DFT results

crystal	symmetry	system	functional	remark	highest-frequency Γ mode without LO–TO splitting [1/cm]	observed
Sr2HfZrO6	I4/m	-	SevenNet-0 (machine-learned potential)	without LO-TO splitting	785	-
Hg2Zn2Se2TeS	P3m1	-	PET-MAD-S 1.6 (machine-learned potential)	without LO-TO splitting	297	-
L12 FeAu3	-	-	EAM (force field)	not the ground state; without LO-TO splitting	181	-
PbTi2NbO6	P4/mmm	-	MACE-MPA-0 (machine-learned potential)	without LO-TO splitting	765	-
B2 NiAl	-	-	SevenNet-l3i5 (machine-learned potential)	without LO-TO splitting	275	-
GeBi2STe3	Imm2	-	SevenNet-0 (machine-learned potential)	without LO-TO splitting	193	-
rutile SnO2	P4_2/mnm	-	optB88-vdW	without LO-TO splitting	704	highest zone-centre phonon = 773 cm⁻¹ (rutile (cassiterite), Raman)
SbBiSe2Te	R3m	-	LDA	without LO-TO splitting	182	highest zone-centre phonon = 186.6 cm⁻¹ (5 K, polarised Raman scattering)
YAl2N3	P3m1	-	r2SCAN	without LO-TO splitting	795	-
Sr2RuNbO6	I4/m	-	MACE-MPA-0 (machine-learned potential)	without LO-TO splitting	683	-
wurtzite AlN	P63mc	+0.8% uniaxial strain along [0001]	MEAM (force field)	without LO-TO splitting	800	AlN (F-43m): highest zone-centre phonon = 646 cm⁻¹ (film, infrared spectroscopic ellipsometry)
anatase TiO2	I41/amd	+1% biaxial strain in the (001) plane	LDA	without LO-TO splitting	618	unstrained TiO2 (anatase, I41/amd): highest zone-centre phonon = 639 cm⁻¹ (powder, Raman)